According to DFT (r2SCAN), PtPd₂Cu₉ (space group P4/mmm, #123) (uniaxial [100] strain of -3%, laterally clamped) has a calculated band gap of 0.00 eV. At the r2SCAN+rVV10 level, Si₂Te₃ (space group P3̄1m, #162) shows a lattice constant a of 6.795 Å, a lattice constant c of 7.085 Å, a density of 5.146 g/cm³, a mean distance to the nearest neighbour of 2.536 Å, a shortest distance from Si to its first shell of neighbours of 2.286 Å and a longest distance from Si to its first shell of neighbours of 2.848 Å. Measurements on Si2Te3 (hexagonal, P-31c) find a density of 4.5 g/cm³. According to r2SCAN+D3(BJ), NbMoSe4 (space group P-3m1) (-1% uniaxial strain along [11-20]) has a volume of 21.1 Å³ per atom. According to DFT (PBEsol), Cu3Au-type Pt₃Sn (uniaxial strain ∥ [111]: -1%) has a volume of 16.0 Å³ per atom. In the lab, unstrained Pt3Sn (Pm-3m) shows a volume of 16.00 Å³/atom (diffraction). According to hybrid DFT (HSE06), InPbSb (space group R3m, #160) (lattice fixed to that of InSnSb) has a calculated band gap of 0.00 eV. According to DFT (r2SCAN), ZrTiPd2Cu2Al2 (space group P-4m2) (+2.25% uniaxial strain along [001], other dimensions held) has a density of states within about 0.2 eV of the Fermi level of 0.442 states/eV per atom, an energy relative to the unstrained cell of 4.355 meV/atom and a uniaxial stress, positive in tension of 4.041 GPa. According to TPSS, NiAu (space group R3̄m, #166) has a density of states within about 0.2 eV of the Fermi level of 1.231 states/eV per atom, a mean Fermi velocity of 3.035 10⁵ m/s, a spin polarisation near the Fermi level of -68.69 % and a largest spin moment on one atom of 0.483 μB. According to DD-r2SCANH, BaAl2HfO6 (space group R-3) has a calculated smallest direct gap of 7.050 eV and a median energy of the optical transitions of 14.11 eV. According to DFT (PBEsol), ilmenite-type ZnSnO₃ (space group R3̄, #148) has a volume of 11.5 Å³ per atom. According to hybrid DFT (HSE06), Ba2InO4 (space group I4/mmm) has a calculated band gap of 0.00 eV. According to evGW0@r2SCAN, In₂Al₂BP₅ (space group Cm, #8) ((010)-plane biaxial strain: +2.4%) has a calculated band gap of 1.58 eV. According to v2-sregTM, CrNb2CN2 (space group I4/mmm) has a net moment of 0.27 μB per atom. According to PET-OMAD-S (machine-learned potential), Y4SnTe4 (space group C2/m) has an energy of formation of -1.30 eV per atom. At the AM05 level, Cu₂ZnSnS₄ (space group Pmn2₁, #31) (at 4 gigapascals) shows a calculated band gap of 0.53 eV. At the DFT (PBEsol) level, Ni₅Au₂Sb (space group I4/mmm, #139) shows a density of states within about 0.2 eV of the Fermi level of 0.716 states/eV per atom, a shear modulus (Hill average) of 55.68 GPa, a Young's modulus (Hill average) of 152.6 GPa, an elastic constant C11 of 270.4 GPa, an elastic constant C12 of 135.4 GPa and an elastic constant C13 of 182.4 GPa. According to HISS+SOC, AgTeS₂ (space group Pmn2₁, #31) ((010)-plane biaxial strain: +1%) has a calculated band gap of 0.00 eV. At the EAM (force field) level, L12 Cu3Al (space group Pm-3m) shows a bulk modulus of 86 GPa. At the DFT (LDA) level, Ti₅Cu₃Ga₂ (space group P3m1, #156) shows a net moment of 0.00 μB per atom. According to MS-B86bl, BiO₂ (space group P4₂/mnm, #136) (starting space group Imma) has a density of states within about 0.4 eV of the Fermi level of 0.356 states/eV per atom and an energy relative to the rutile structure of -1.45 meV/atom. According to DFT (PBEsol), HfSb (space group P2₁3, #198) has a Poisson's ratio (Hill average) of 0.273, a longitudinal speed of sound in a polycrystal of 4.236 km/s, a transverse speed of sound in a polycrystal of 2.369 km/s and an elastic Debye temperature of 282.3 K. At the BEEF-vdW level, LuCu2O4 (space group I41/a) shows a net moment of 0.13 μB per atom. At the r2SCANh level, In₂AlP₂As (space group P3m1, #156) ((0001)-plane biaxial strain: +1.6%) shows a calculated band gap of 1.52 eV. At the SevenNet-0 (machine-learned potential) level, TiTaNiGe₅ (space group P4/mmm, #123) (remark: without LO-TO splitting) shows a top optical phonon of 258 cm⁻¹. According to DFT (PBEsol), In₄PAsSb₂ (space group I4̄2m, #121) has a volume of 30.5 Å³ per atom. According to DFT (PBEsol), monoclinic CaGe₂O₅ (at 16 gigapascals) has a hole mass (harmonic mean over directions) of 2.694 m_e and a median energy of the optical transitions of 10.30 eV. According to DFT (PBEsol), Zr₄HfSiN₂ (space group P6̄m2, #187) ((0001) plane strained biaxially by +2.4%, remaining dimensions unchanged) has a density of states within about 0.2 eV of the Fermi level of 0.636 states/eV per atom, an energy relative to the unstrained cell of 20.27 meV/atom and a mean in-plane stress, positive in tension of 7.880 GPa. At the DFT (r2SCAN) level, SrPdCu₄ (space group P6̄m2, #187) ((0001)-plane biaxial strain: -0.75%) shows a volume of 16.1 Å³ per atom. According to LC-ωPBE, LuScCu₂O₂Se₂ (space group P4mm, #99) has a calculated smallest direct gap of 7.061 eV. According to TASK, C₁₄H₁₂N₂O₄ (space group P1̄, #2) (at 6 gigapascals) (remark: doubtful) has a hole mass (harmonic mean over directions) of 5.197 m_e. According to MACE-MPA-0 (machine-learned potential), ZrCrGe (space group I4/mmm, #139) (remark: not the ground state) has a bulk modulus of 119 GPa. At the MACE-MPA-0 (machine-learned potential) level, Sc2FeCo3 (space group R-3m) (+0.8% biaxial strain in the (0001) plane) shows an energy relative to the unstrained cell of 1.121 meV/atom and a mean in-plane stress, positive in tension of 1.584 GPa. At the DFT (r2SCAN) level, ZrNb₂Si₂C₅ (space group P3m1, #156) shows a density of states within about 0.2 eV of the Fermi level of 0.330 states/eV per atom.